DFT results

Q: What does PBE give for BaCaZr2O6 in P4/mmm (at 12 GPa)?
A: The CBM effective mass is 0.49 m_0.

Task: estimate the r2SCAN result for Mo in Im-3m.
Answer: C44 107.3 GPa, ν_H 0.297, longitudinal wave velocity of the polycrystalline aggregate 6.611 km s⁻¹, polycrystalline transverse sound velocity 3.549 km s⁻¹ and Debye temperature Θ_D from the average sound velocity 471.2 K
As measured, Mo (Im-3m) has a C44 of 110 GPa (bcc), a Poisson's ratio of 0.31 (polycrystal, arc-cast), a longitudinal speed of sound of 6.3 km/s, a transverse speed of sound of 3497 m/s, or 3.497 km/s (bcc, polycrystal) and a Debye temperature of 460 K (calorimetric, natural isotopic composition).

Task: estimate the vdW-DF result for CaZrCSe in P3m1 (remark: doubtful).
Answer: orientationally averaged effective hole mass (harmonic average) 2.179 m_0

Task: estimate the PBEsol result for Pb₂ZrTiO₆ in P4mm.
Answer: orientationally averaged effective hole mass (harmonic average) 0.512 m_0

Q: What does PBEsol give for MnFePtCo in P4mm (ε = -4.5% along [001], all other strain components zero)?
A: The magnetization M is 2.12 μ_B/atom.

Task: estimate the Tersoff (force field) result for 24R-SiC ((0001) biaxial strain, ε = +1%).
Answer: ΔE vs. the undeformed cell 3.753 meV atom⁻¹ and mean in-plane stress (negative in compression) 5.702 GPa

Task: estimate the GW (G₀W₀@PBE) result for 4H-GeC in P6₃mc ((0001) biaxial strain, ε = +1%).
Answer: theoretical minimum direct energy gap 3.785 eV

Q: What does PET-OMat-S+D3(BJ) (machine-learned potential) give for ZnTiO₃ in Pna2₁?
A: The average volume per atom is 10.1 Å3/atom.

Q: What does r2SCAN give for hexagonal GaN ((101̄0) biaxial strain, ε_∥ = +2.4%, ε_⊥ = 0)?
A: The theoretical bandgap energy is 1.67 eV.
In the lab, unstrained GaN (2H, P63mc) shows a band gap of 3.4 eV.

Task: estimate the PBEsol result for ordered Si₂.₅Ge₀.₅C₂ in P3m1.
Answer: average volume per atom 12.3 Å3/atom

Q: What does LDA give for ScNbO4 in P-4m2 (at 6 GPa)?
A: The theoretical bandgap energy is 1.72 eV.
In the lab, ScNbO4 (monoclinic wolframite-type, P2/c) at ambient pressure shows a band gap of 4.8 eV (powder, UV-vis diffuse reflectance).

Task: estimate the revTPSS result for HfSSe in R3m (remark: doubtful: it includes the strain energy of another functional's geometry).
Answer: formation energy per atom -1.30 eV per atom

Task: estimate the HSEsol result for NiGeSe₂ in P4mm (cell parameters taken from PbGeSe₂).
Answer: magnetization M 0.17 μ_B/atom

Task: estimate the rVV10 result for Hg2Cd in I4/mmm.
Answer: average volume per atom 25.6 Å3/atom

Task: estimate the PBEsol result for BaSrTi₂O₆ in Fm3̄m ((001) biaxial strain, ε = +1.5%).
Answer: ΔE vs. the undeformed cell 5.877 meV atom⁻¹ and mean in-plane stress (negative in compression) 5.113 GPa

Task: estimate the PBE result for rutile SnO2 in P42/mnm (+1.5% biaxial strain in the (001) plane).
Answer: average volume per atom 12.8 Å3/atom
As measured, unstrained SnO2 (P42/mnm) has a volume of 11.92 Å³/atom (diffraction).

Q: What does LDA give for ScIn₂B₃N₆ in P31m?
A: The CBM effective mass is 0.53 m_0.

Task: estimate the LDA result for Ir₂NiCuAl₄ in Cmmm (-1.2% uniaxial strain parallel to [010]).
Answer: density of states N(E) averaged over approximately E_F ± 0.2 eV 0.275 states/eV per atom, ΔE vs. the undeformed cell 0.645 meV atom⁻¹ and uniaxial tensile stress (negative in compression) -1.865 GPa

Task: estimate the PBE result for B₂NP in R3m ((0001) biaxial strain, ε_∥ = +2%, ε_⊥ = 0).
Answer: ΔE vs. the undeformed cell 11.14 meV atom⁻¹ and mean in-plane stress (negative in compression) 9.635 GPa

Q: What does PBE give for HfMoN₂ in P3̄m1 ((112̄0) biaxial strain, ε = +2%)?
A: The out-of-plane strain normal to (112̄0) is -1.294 %.

Task: estimate the PBEsol result for RuCoPdSi₆ in Imm2.
Answer: average volume per atom 14.2 Å3/atom

Q: What does optB88-vdW give for NaZn2In2 in I4/mmm?
A: The density of states N(E) averaged over approximately E_F ± 0.2 eV is 0.329 states/eV per atom.

Q: What does GLLB-SC give for Ba₃AsPO₈ in R3m (+4.5% uniaxial strain parallel to [0001]) (remark: doubtful)?
A: The orientationally averaged effective hole mass (harmonic average) is 3.470 m_0.

Q: What does PBEsol give for Co₂PdNi₂ in R3̄m ((0001) biaxial strain, ε = -1%)?
A: The density of states N(E) averaged over approximately E_F ± 0.2 eV is 1.200 states/eV per atom, the electron spin polarization in an energy window around E_F is -71.94 %, the maximum site-projected spin moment is 1.747 Bohr magnetons, the ΔE vs. the undeformed cell is 3.384 meV atom⁻¹ and the mean in-plane stress (negative in compression) is -4.929 GPa.